DFT results

We ran DFT (LDA) on Cl6Cr (No. 229) (cell parameters taken from MoCl6) (remark: doubtful: the smearing may have much effect on the result) and found that its largest spin moment on one atom is 0.192 μB. When As4Co3Sc2 (No. 139) is calculated with DFT-PBE, the largest spin moment on one atom is 0.000 μB. When CdFeO7Ta2 (No. 46) is calculated with DFT-r2SCAN, the largest spin moment on one atom is 3.650 μB. When La2LiO6Ru (No. 14) (-0.75% [010] uniaxial strain) is calculated with DFT-PBE (remark: not the ground state), the largest spin moment on one atom is 1.476 μB, the energy relative to the unstrained cell is 0.166 meV/atom and the uniaxial stress, positive in tension is -0.554 GPa. Experimentally, unstrained La2LiO6Ru (P21/c) has an ordered moment of 2.2 μB (for Ru, give or take 0.2, by neutron diffraction). We ran PBE+U on MgMnO4Pd (No. 74) and found that its largest spin moment on one atom is 4.490 μB. When FeGeO6PbTa (No. 216) is calculated with WC, the largest spin moment on one atom is 4.020 μB. We ran DFT-PBE on EuGa2S2Se2 (No. 6) and found that its largest spin moment on one atom is 6.638 μB. We ran LAK on HfO8Ti2V (No. 35) (+1% (100) biaxial strain) and found that its largest spin moment on one atom is 0.978 μB. We ran DFT-r2SCAN on Ca2CrFO3 (No. 129) and found that its largest spin moment on one atom is 2.730 μB. We ran DFT-HSE06 on H2NiO2 (No. 156) (remark: not the ground state) and found that its largest spin moment on one atom is 1.711 μB. Measurements on H2NiO2 (beta, brucite type, P-3m1) find an ordered moment of 2 μB (powder, for Ni, neutron diffraction). We ran DFT-PBE on CdMnTe2 (No. 160) (ferromagnetic (10-10) planes stacked antiferromagnetically) and found that its largest spin moment on one atom is 4.765 μB. When F5NiTl2 (No. 63) is calculated with PBE+U, the largest spin moment on one atom is 1.780 μB. We ran optB88-vdW on Mn2Sb2O5 (P-3m1) and found that its largest spin moment on one atom is 4.516 μB. We ran SCAN on MnTe (No. 194) and found that its largest spin moment on one atom is 4.085 μB. As measured, it has an ordered moment of 4.62 μB (for Mn, at 2 K, by neutron diffraction, on a single crystal). When AgCuF4Na (No. 7) is calculated with PBEsol+U, the largest spin moment on one atom is 0.744 μB. We ran PBE+U on Al2Eu5Sb6 (No. 55) and found that its largest spin moment on one atom is 6.740 μB. When K2Mn4O7 (No. 162) is calculated with PBE+U, the largest spin moment on one atom is 4.450 μB. We ran WC on NiO (No. 166) (-1.2% (11-20) biaxial strain) and found that its largest spin moment on one atom is 1.288 μB. In the lab, unstrained NiO (rhombohedral, R-3m) shows an ordered moment of 2 μB (for Ni, neutron diffraction). When NiPS3 (No. 12) is calculated with vdW-DF-cx, the largest spin moment on one atom is 1.005 μB. When it is measured, the ordered moment is 1.05 μB (monoclinic layered honeycomb, for Ni, quoted from earlier experiment). We ran PBE+U on Ag2AlO4V (No. 74) and found that its largest spin moment on one atom is 1.930 μB. We ran DFT-PBE on FeNi2O6Sb (No. 146) (+1% (0001) biaxial strain) and found that its largest spin moment on one atom is 1.517 μB and its mean in-plane stress, positive in tension is 3.099 GPa. When BiCl2PrTe2 (No. 99) is calculated with DFT-r2SCAN, the largest spin moment on one atom is 1.886 μB. We ran DFT-r2SCAN on Ag2Cr3O8Sb (No. 166) and found that its largest spin moment on one atom is 2.950 μB. We ran DFT-PBE on F6K2MoNa (No. 225) and found that its largest spin moment on one atom is 2.531 μB.